{"formula": "CSe₂", "sg": "Cmce, #64", "xc": "HSE06+D3", "lattice constant a [Å]": 7.000, "lattice constant b [Å]": 5.967, "lattice constant c [Å]": 9.466, "density [g/cm³]": 2.855, "mean distance to the nearest neighbour [Å]": 1.688}
{"formula": "Sr₂FeTaO₆", "sg": "P4/mmm, #123", "case": "(001) in-plane biaxial strain of +2%", "xc": "LAK", "density of states within about 0.2 eV of the Fermi level [states/eV per atom]": 0.068, "spin polarisation near the Fermi level [%]": -58.62, "largest spin moment on one atom [μB]": 4.185}
{"formula": "ordered Ta₀.₅Nb₀.₅WCo₄", "sg": "P3m1, #156", "xc": "PET-OMat-S (machine-learned potential)", "bulk modulus [GPa]": 222}
{"formula": "α-WB", "sg": "I41/amd", "case": "-0.5% biaxial strain in the (110) plane", "xc": "DFT-PBEsol", "volume [Å³ per atom]": 10.2, "experiment": "unstrained WB (I41/amd): volume = 10.27 Å³/atom (diffraction)"}